* Zr6C5N (P-3m1): LAK (remark: doubtful: it includes the strain energy of another functional's geometry) formation energy per atom -1.14 eV per atom
* InGa2Al3As6 (Pm): GLLB-SC calculated E_gap 1.48 eV
* ordered In₀.₇₅Al₀.₂₅Sb₀.₅As₀.₅ (No. 5), -1.6% biaxial strain in the (100) plane: PBEsol mean atomic volume 29.1 Å³/atom
* InS (No. 194): LDA mean atomic volume 25.2 Å³/atom [lab value: InS (Pnnm): volume 23.29 Å³/atom (diffraction)]
* PbSiP₂ (No. 160), at 4 GPa: PBE+D3(BJ) (remark: doubtful: the k-mesh, or the interpolation on it, may be too coarse) ΔV/V_0 -10.93 %
* InGa₃Al₂N₆ (No. 156): PET-MAD-S 1.6 (machine-learned potential) mean atomic volume 11.7 Å³/atom
* HfSnO₄ (No. 113): PBE mean atomic volume 12.7 Å³/atom
* MgCd₂Zn₃O₆ (No. 146): PBEsol (remark: doubtful: it includes the strain energy of another functional's geometry) formation energy per atom -1.42 eV per atom